1. Ti$_{4}$TaPd$_{3}$ [P4/mmm]: PET-MAD-S 1.6 (machine-learned potential) formation energy -0.4 eV per atom
2. Ni$_{2}$Si [Pmmn]: PBEsol density of states within about 0.2 eV of the Fermi energy 0.421 states/eV per atom, ħω_p (directional average) 4.269 eV, product of resistivity and electron mean free path, averaged over directions 12.66 10⁻¹⁶ Ω m²; vs measured: Ni2Si (Pnma): plasma energy 2.4 eV (optical)
3. RbNaTe [P4/nmm]: PBEsol (remark: doubtful; without LO-TO splitting) maximum zone-center phonon frequency (no LO-TO splitting) 190 cm^-1
4. Ca$_{2}$PI [R$\bar{3}$m]: LDA B$_{0}$ 41 GPa
5. orthorhombic tridymite (SiO$_{2}$) [C222$_{1}$]: r2SCAN average volume per atom 15 Å³ per atom; vs measured: volume 15.08 Å³/atom (diffraction)
6. Al2BAs2Sb [Imm2]: PET-OMat-S+D3(BJ) (machine-learned potential) wavenumber of the lowest-lying optical phonon at the Brillouin zone centre (negative if imaginary) 92.93 cm^-1, directionally averaged lattice thermal conductivity κ$_{L}$ at 300 K 58.20 W m⁻¹ K⁻¹, direction-averaged lattice contribution to the thermal conductivity at 300 K with every element isotopically pure 59.57 W m⁻¹ K⁻¹
7. LaAuSn [F$\bar{4}$3m]: HSE06 calculated direct gap E$_{g}$,dir 0.898 eV
8. Li$_{2}$YSbTe$_{4}$ [P2/m]: LDA hole eff. mass (directional harmonic avg.) 0.190 m₀
9. CuGa$_{2}$AsSeS [C222$_{1}$]: r2SCAN average distance from S to its 4 nearest neighbors 2.311 angstrom
10. Cr6N [P-31m], on the lattice of Cr6O: PBEsol (remark: without LO-TO splitting) maximum zone-center phonon frequency (no LO-TO splitting) 688 cm^-1
11. NbWB$_{2}$ [Pmc2$_{1}$]: PBEsol B$_{0}$ 318 GPa
12. InGa3Te3S [P3m1], -2% biaxial strain in the (0001) plane: PET-OMAD-S+D3(BJ) (machine-learned potential) wavenumber of the lowest-lying optical phonon at the Brillouin zone centre (negative if imaginary) 23.29 cm^-1
13. Ta$_{2}$CrTiMn$_{2}$ [C2/m]: r2SCAN (remark: doubtful) ρ 10.77 g cm⁻³, mean distance to the closest neighbouring atom 2.616 angstrom, cell parameter a 8.513 angstrom, lattice constant b 5.040 angstrom, unit-cell edge length c 5.007 angstrom, cell angle beta (conventional cell) 124.9 deg
14. FeAuF6 [R-3]: N12-SX magnetic moment 0.4 μB/atom
15. BaCaBiF [P4/nmm]: LDA B$_{0}$ 40 GPa
16. Sc$_{2}$Hf$_{2}$O$_{5}$Se$_{2}$ [I4/mmm]: r2SCAN+D3(BJ) average volume per atom 16 Å³ per atom
17. Pd$_{5}$AuAg$_{2}$ [P2/m]: LDA average volume per atom 15 Å³ per atom
18. ScNbO$_{4}$ [P2$_{1}$/c]: HSE06 ρ 4.735 g cm⁻³, mean distance to the closest neighbouring atom 1.979 angstrom, cell parameter a 5.688 angstrom, lattice constant b 4.772 angstrom, unit-cell edge length c 5.672 angstrom, cell angle beta (conventional cell) 113.1 deg
19. InGa$_{4}$P$_{5}$ [R3m]: GFN1-xTB (tight binding) elastic tensor component C$_{44}$ 32.92 GPa, isotropic Poisson ratio (VRH) 0.276, H$_{V}$ (empirical estimate) 5.612 GPa, longitudinal wave velocity of the polycrystalline aggregate 5.509 km s⁻¹, aggregate shear-wave velocity V$_{S}$ 3.063 km s⁻¹, Debye temperature Θ$_{D}$ from the average sound velocity 357.1 K
20. InAl3N3As [R3m], -0.75% biaxial strain in the (0001) plane: HSE12s+SOC calculated E$_{g}$ 0.0 eV
21. Hg$_{4}$Se$_{2}$STe [Pm]: mBEEF formation energy -0.2 eV per atom
22. RbBrCl2 [P63/mmc]: PBEsol elastic tensor component C$_{11}$ 11.18 GPa, elastic tensor component C$_{12}$ 7.34 GPa, elastic tensor component C$_{13}$ 8.16 GPa, elastic tensor component C$_{33}$ 15.87 GPa, elastic tensor component C$_{44}$ -0.10 GPa
23. Cu$_{2}$Ga$_{2}$SSe$_{3}$ [C2]: HSE06 formation energy -0.7 eV per atom
24. ZrNiSi$_{2}$ [P4/nmm]: PBEsol B$_{0}$ 144 GPa